Computed values

* thallium cadmium trichloride in #74, mercury substitutional on thallium, sublattice concentration 1/6: r2SCAN+rVV10 calculated widest gap near the Fermi level 1.165 eV, calculated gap between filled and empty levels 0.578 eV
* RbTe in #55, strontium substitutional on rubidium, sublattice concentration 1/16: PBEsol calculated widest gap near the Fermi level 0.643 eV, calculated gap between filled and empty levels 0.000 eV
* Ba2LaRuO6 in P-1, Rb substituting for Ba, 1 in 6: HISS (remark: not the ground state; doubtful) calculated widest gap near the Fermi level 0.952 eV
* H2VO3 in C2/c: rVV10 calculated widest gap near the Fermi level 1.811 eV, calculated gap between filled and empty levels 0.381 eV
* BeHgGeSe4 in #82: HSE06 calculated widest gap near the Fermi level 1.740 eV, calculated gap between filled and empty levels 1.740 eV
* SiO2 in P-1, Pb substituting for Si (site 2 of 2), 1 in 12: LAK calculated widest gap near the Fermi level 3.339 eV, calculated gap between filled and empty levels 3.339 eV; vs experiment: undoped SiO2 (phase not stated): band gap 9.0 eV (300 K)
* PoS in P1, neutral Po vacancy (1-fold site), 24-atom cell: HSE06 calculated widest gap near the Fermi level 0.538 eV, calculated gap between filled and empty levels 0.000 eV
* Ga7P3As3Sb in #44: r2SCAN+D3(BJ) calculated widest gap near the Fermi level 0.956 eV, calculated gap between filled and empty levels 0.956 eV
* ordered Cs0.5Rb0.5NaS in #99, lead substitutional on sodium, sublattice concentration 1/8: HSE12 calculated widest gap near the Fermi level 1.478 eV, calculated gap between filled and empty levels 0.907 eV, net spin moment of the cell 1 μB, largest spin moment on one atom 0.259 μB
* ordered Mg0.5Cd0.5Se0.75Te0.25 in #5, chlorine substitutional on selenium (site 2 of 2), sublattice concentration 1/12: HSE06 calculated widest gap near the Fermi level 2.157 eV, calculated gap between filled and empty levels 0.000 eV
* AgCoCl3, neutral cobalt vacancy in a sheet, calculated in a cell of 20 atoms: HSE06 (remark: not the ground state) calculated widest gap near the Fermi level 2.004 eV, net spin moment of the cell 11 μB, largest spin moment on one atom 2.659 μB
* Ga3P2As in #6, tellurium substitutional on arsenic (site 1 of 2), x_Te = 25%: HSE06 calculated widest gap near the Fermi level 1.768 eV, calculated gap between filled and empty levels 0.000 eV
* Mg2V2O7 in C2/m, F substituting for O (4-fold site), 1 in 21: HSE12s calculated widest gap near the Fermi level 3.311 eV, calculated gap between filled and empty levels 3.311 eV, net spin moment of the cell 1 μB, largest spin moment on one atom 0.972 μB
* YScAlInN4 in P2/m: PBEsol calculated widest gap near the Fermi level 1.401 eV, calculated gap between filled and empty levels 1.401 eV
* ordered MgBr0.5I1.5 in #6, neutral iodine vacancy (site 3 of 3), calculated in a cell of 24 atoms: HSE06+D3(BJ) calculated widest gap near the Fermi level 2.498 eV, calculated gap between filled and empty levels 1.114 eV, net spin moment of the cell 1 μB, largest spin moment on one atom 0.041 μB
* ilmenite-type calcium metastannate, barium substitutional on calcium, sublattice concentration 1/6: SCAN calculated widest gap near the Fermi level 3.447 eV, calculated gap between filled and empty levels 3.447 eV; vs experiment: undoped CaSnO3 (R-3): band gap 4.4 eV (powder, optical absorption)
* HP-clinoenstatite magnesium metasilicate, antimony substitutional on silicon, x_Sb = 25%: HSE06 calculated widest gap near the Fermi level 2.238 eV, calculated gap between filled and empty levels 1.274 eV, net spin moment of the cell 1 μB, largest spin moment on one atom 0.204 μB; vs experiment: undoped MgSiO3 (enstatite, Pbca): band gap 8.8 eV (300 K, normal-incidence specular reflectance)
* Zn4S2SeTe in P3m1: DD-PBE0 calculated widest gap near the Fermi level 1.344 eV, calculated gap between filled and empty levels 1.344 eV
* FrRbSb3 in #69, neutral francium-on-rubidium antisite defect, calculated in a cell of 30 atoms: LC-ωPBE calculated widest gap near the Fermi level 3.824 eV, calculated gap between filled and empty levels 3.824 eV
* A-type Y2O3 in P-3m1, As substituting for O (4-fold site), 3.7% As: PBEsol calculated widest gap near the Fermi level 2.691 eV, calculated gap between filled and empty levels 0.000 eV; vs experiment: undoped Y2O3 (Ia-3): band gap 5.6 eV (approximate value)
* LiZn2GaO4 in #121, aluminum substitutional on zinc, sublattice concentration 1/8: optB88-vdW calculated widest gap near the Fermi level 2.024 eV, calculated gap between filled and empty levels 0.000 eV
* MgPb2SnTe4 in #10, aluminum substitutional on lead (site 1 of 2), sublattice concentration 1/8: Hartree-Fock (remark: doubtful: a missing or small moment may come from starting with too little spin, or none) calculated widest gap near the Fermi level 1.146 eV, calculated gap between filled and empty levels 0.000 eV
* 3R β-CuCNS in R3m: HISS calculated widest gap near the Fermi level 4.064 eV, calculated gap between filled and empty levels 4.064 eV; vs experiment: optical gap 3.6 eV (β, p-type, absorption edge at 345 nm, diffuse reflectance)
* NbMo2Se6, freestanding sheet: r2SCAN+D3(BJ) calculated widest gap near the Fermi level 0.873 eV, calculated gap between filled and empty levels 0.240 eV